Calculated properties

TaNbO5 [Pmn21, #31] was studied in GGA-PBE, where its d_max from Ta to its first coordination shell equals 2.189 Å. CsK3Cl4 [Pm-3m] (+1.6% biaxial strain in the (001) plane) was studied in GGA-PBE (remark: without LO-TO splitting), where its highest Γ-point phonon frequency equals 162 cm^-1. Within GGA-PBEsol, K2WCl6 [Fm-3m, #225] (at 1 GPa) is found to have a mean atomic volume of 24 Å³/atom. In7P6As [R3m, #160] was studied in GGA-PBEsol (remark: doubtful: the gap is so narrow that the bands may be inverted), where its me* equals 0.03 mₑ. Within GGA-PBE, monoclinic ZrMo2O8 [C2/c, #15] (+2% strain along the [100] axis, no transverse cell relaxation) is found to have an average nearest-neighbor distance ⟨dNN⟩ of 1.846 Å, a distance from zirconium to the closest atom in its first coordination shell of 2.155 Å and a d_max from Zr to its first coordination shell of 2.405 Å. Within PET-MAD-S 1.6 (machine-learned potential), ordered Ga0.5Al0.5N [P3m1, #156] (biaxially strained by -3% in the (0001) plane) is found to have a strain energy of 28.94 meV atom⁻¹ and a direction-averaged in-plane stress σip (positive for tension) of -14.95 GPa. Ru2GeO [P-6m2, #187] was studied in DFT-LDA, where its computed band gap equals 0.0 eV. Within HSE, ordered Ga0.6Al0.4P [R3m, #160] is found to have a computed band gap of 2.2 eV. Within AM05, TaN [P63/mmc, #194] (biaxially strained by -3% in the (0001) plane) is found to have a mean atomic volume of 10 Å³/atom. As measured, unstrained TaN (P63/mmc) has a volume of 9.89 Å³/atom (diffraction). SiO2 [P6222] was studied in PET-MAD-S 1.6+D3(BJ) (machine-learned potential), where its mean atomic volume equals 14 Å³/atom. When it is measured, the volume is 13.23 Å³/atom (diffraction). GeHfO3 [Pm-3m] (on the lattice of GeTiO3) was studied in HSE, where its computed band gap equals 2.9 eV. Na2Ni2CS [P4mm, #99] (biaxially strained by +1% in the (001) plane) was studied in PET-MAD-S 1.6 (machine-learned potential) (remark: doubtful: it relaxed to a cell whose proportions differ from the given one's by over 8%), where its mean atomic volume equals 18 Å³/atom.